DFT results

ordered SnSe$_{0.75}$S$_{0.25}$ (Pm$\bar{3}$m, cubic) / GGA-PBE / volume 27.1 Å³ per atom
NbZrTi2O8 (P-4m2) / MACE-MPA-0 (machine-learned potential) / volume 10.8 Å³ per atom
vacancy-ordered double perovskite cesium hexachlorostannate(IV) / GGA-PBE / volume 34.4 Å³ per atom [experiment: volume = 30.97 Å³/atom (diffraction)]
barium disilicide (I4/mmm, tetragonal) / GGA-PBE / volume 24.1 Å³ per atom [experiment: BaSi2 (P-3m1): volume = 25.20 Å³/atom (diffraction)]
MnLiF$_3$ (R$\bar{3}$, rhombohedral) / MACE-MPA-0 (machine-learned potential) (remark: not the ground state) / volume 12.2 Å³ per atom
zirconium orthosilicate (P321, trigonal) / MACE-MPA-0 (machine-learned potential) / volume 20.8 Å³ per atom [experiment: ZrSiO4 (I41/amd): volume = 10.91 Å³/atom (diffraction)]
Al$_5$InSb$_6$ (P3m1, trigonal) / GGA-PBEsol / volume 30.2 Å³ per atom
Nb$_5$TaAsP$_5$ (Cm, monoclinic) / GGA-PBEsol / volume 15.8 Å³ per atom
TiHfN (Cmmm, orthorhombic), -2% biaxial strain in the (100) plane / optB88-vdW / volume 13.6 Å³ per atom
ordered ZnS$_{0.5}$Se$_{0.5}$ (R$\bar{3}$m, rhombohedral) / PET-OMat-S (machine-learned potential) / volume 18.0 Å³ per atom
GeSiO4 (P321), at 6 GPa / GGA-PBEsol / volume 14.9 Å³ per atom
ordered W$_{0.5}$Mo$_{0.5}$O$_3$ (P4/mmm, tetragonal), at 12 GPa / LDA / volume 12.8 Å³ per atom
RuRe (P3m1, trigonal), +3% biaxial strain in the (0001) plane / PET-OMat-S (machine-learned potential) / volume 15.0 Å³ per atom
CdCl2 (Pnnm) / PET-MAD-S 1.6 (machine-learned potential) / volume 24.9 Å³ per atom [experiment: CdCl2 (R-3m): volume = 24.94 Å³/atom (diffraction)]
Rb2SnO2 (P212121), -1% biaxial strain in the (001) plane / PET-OMat-S+D3(BJ) (machine-learned potential) / volume 23.7 Å³ per atom [experiment: unstrained Rb2SnO2 (P212121): volume = 24.10 Å³/atom (diffraction)]
CdSbTe$_3$ (C2/m, monoclinic) / optB88-vdW / volume 35.9 Å³ per atom